{"compound": "cubic F₆He₂MnMo", "space_group": "Fm3̄m", "method": "DFT (r2SCAN)", "theoretical electronic band gap [eV]": 0.63}
{"compound": "orthorhombic lead bismuth oxybromide (PbBiO₂Br)", "space_group": "Cmcm", "method": "r²SCANh", "theoretical direct band gap [eV]": 3.26, "calculated density [g/cc]": 8.45, "energy relative to the most stable decomposition products [meV atom⁻¹]": -63, "lab value": "PbBiO2Br (alloy, I4/mmm): band gap = 2.3 eV (absorption edge in diffuse reflectance at ambient pressure)"}
{"compound": "monoclinic Ag₂Se₁₁Zr₅", "space_group": "C2/m", "method": "r²SCAN+rVV10", "average volume per atom [A^3/atom]": 24.6}
{"compound": "Cu2ZnO4", "space_group": "P2/c", "method": "DFT (r2SCAN)", "magnetic moment per atom [μB per atom]": 0.00}
{"compound": "YIr3", "space_group": "R-3m", "method": "DFT (r2SCAN)", "average volume per atom [A^3/atom]": 17.5}
{"compound": "monoclinic ORbTl", "space_group": "C2/m", "method": "r²SCAN+rVV10", "bulk modulus [GPa]": 27}
{"compound": "tetragonal CuK₄O₄", "space_group": "I4̄2m", "method": "DFT (r2SCAN)", "average volume per atom [A^3/atom]": 24.3}
{"compound": "Ge2TeSe", "space_group": "Pmc21", "method": "r²SCAN+D4", "average volume per atom [A^3/atom]": 26.4}
{"compound": "monoclinic potassium tetrachloroferrate(III) (KFeCl₄)", "space_group": "C2", "method": "r²SCAN+U+rVV10", "average volume per atom [A^3/atom]": 27.5, "lab value": "KFeCl4 (P21): volume = 29.37 Å³/atom (293 K, diffraction)"}
{"compound": "cubic Li₂PbZn", "space_group": "F4̄3m", "method": "DFT (r2SCAN)", "magnetic moment per atom [μB per atom]": 0.00}
{"compound": "orthorhombic AuBrMo₂S₄", "space_group": "Pmm2", "method": "r²SCAN+rVV10", "ΔEf [eV atom⁻¹]": -0.74}
{"compound": "tetragonal sodium manganese trifluoride (NaMnF₃)", "space_group": "I4/mcm", "method": "r²SCAN+U", "theoretical direct band gap [eV]": 3.37}
{"compound": "UNbO4(OH)2", "space_group": "P21/c", "method": "r²SCAN+rVV10", "theoretical electronic band gap [eV]": 1.25}
{"compound": "orthorhombic B₂BeO₄", "space_group": "Pna2₁", "method": "DFT (r2SCAN)", "calculated density [g/cc]": 3.20, "cohesive energy [eV atom⁻¹]": 6.60}
{"compound": "orthorhombic Au₆Cd₂CsMn", "space_group": "Cmmm", "method": "the learned potential PET-OMATPES, at its own relaxed structure and not DFT's", "MLIP-relaxed volume [A^3/atom]": 22.21, "E_form (relaxed and evaluated with an ML potential) [eV atom⁻¹]": -0.176, "E_hull (ML potential only, no DFT relaxation) [meV atom⁻¹]": 117}
{"compound": "Tl2RhF5", "space_group": "P4/mmm", "method": "DFT (r2SCAN)", "ΔEf [eV atom⁻¹]": -1.88}
{"compound": "orthorhombic bismuth ferrite (BiFeO₃)", "space_group": "Pnma", "method": "r²SCAN+U", "ΔEf [eV atom⁻¹]": -1.44}
{"compound": "rhombohedral Cu₅LuS₄", "space_group": "R3m", "method": "hybrid DFT (HSE06)", "theoretical direct band gap [eV]": 1.32, "calculated density [g/cc]": 6.23, "energy relative to the most stable decomposition products [meV atom⁻¹]": 35, "lab value": "Cu5LuS4 (hexagonal Cu5RTe4 type): density = 5.6 g/cm³ (X-ray density)"}
{"compound": "Rh2MoO6", "space_group": "P42/mnm", "method": "DFT (PBE)", "magnetic moment per atom [μB per atom]": 0.02}
{"compound": "Lu2ZrO3F4", "space_group": "C2", "method": "DFT (r2SCAN)", "magnetic moment per atom [μB per atom]": 0.00}
{"compound": "cubic AlLa₃", "space_group": "Pm3̄m", "system": "(221)-oriented surface", "method": "DFT (r2SCAN)", "surface energy [J/m²]": 0.86}
{"compound": "RbBF4", "space_group": "I41/amd", "system": "gap: HSE06, wavelength: 280, thickness: 500", "method": "DFT (r2SCAN)", "theoretical Kane energy at the minimum direct band gap [eV]": 0.00}
{"compound": "monoclinic Co₂NaO₄", "space_group": "P2₁/m", "method": "r²SCAN+U", "ΔEf [eV atom⁻¹]": -1.33}
{"compound": "MoSiI2Br5", "space_group": "P21", "method": "r²SCAN+U+rVV10", "theoretical electronic band gap [eV]": 2.66}
{"compound": "monoclinic ClIPd", "space_group": "Pc", "method": "hybrid DFT (HSE06)", "theoretical direct band gap [eV]": 1.72}
{"compound": "rhombohedral Cs₂Cu₃F₁₂Sn", "space_group": "R3̄m", "method": "DFT (r2SCAN)", "remark": "the magnetic order is undecided", "maximum local moment m_max [Bohr magnetons]": 0.76, "magnetisation μ0M [T]": 0.04, "energetic preference for ferromagnetism over the lowest-lying alternative ordering [meV per magnetic atom]": -34, "lab value": "Cs2Cu3F12Sn (monoclinic low-temperature phase, P21/c): ordered moment = 0.52 μB (for Cu, 10 K, neutron powder diffraction)"}
{"compound": "Na2FeO4", "space_group": "Cmcm", "method": "DFT (r2SCAN)", "magnetic moment per atom [μB per atom]": 0.00}
{"compound": "orthorhombic DyNiO₃", "method": "DFT (PBE)", "calculated density [g/cc]": 8.31, "energy relative to the most stable decomposition products [meV atom⁻¹]": -20, "density of states at the Fermi energy [per eV per atom]": 0.17}
{"compound": "Ir3TeBr7", "space_group": "P3m1", "method": "DD-r²SCANH with spin-orbit coupling", "DD-r2SCANH minimum direct gap minus fundamental gap [eV]": 0.00}
{"compound": "cubic LiPd₂Y", "space_group": "Fm3̄m", "method": "DFT (PBE)", "average volume per atom [A^3/atom]": 18.5}
{"compound": "monoclinic Cl₇MoV₂", "space_group": "C2/m", "method": "r²SCAN+U+rVV10", "average volume per atom [A^3/atom]": 22.6}
{"compound": "orthorhombic Ag₂BaO₄", "space_group": "Fmmm", "method": "a learned potential, harmonic, on a structure that the potential relaxed and DFT didn't", "minimum optical mode frequency at Γ from a machine-learning force field (MLFF, imaginary modes negative) [cm⁻¹]": 82, "highest Γ-point phonon frequency without LO-TO splitting (machine-learning potential) [cm⁻¹]": 609, "lowest phonon frequency at cell-doubling wavevectors from a machine-learning potential (negative if imaginary) [cm⁻¹]": 29, "frequency of the most unstable phonon mode with a machine-learned interatomic potential (negative, or 0 if all modes are stable) [cm⁻¹]": 0, "maximum phonon frequency (machine-learning potential) [cm⁻¹]": 696, "mean phonon frequency ⟨ω⟩ (MLIP) [cm⁻¹]": 308}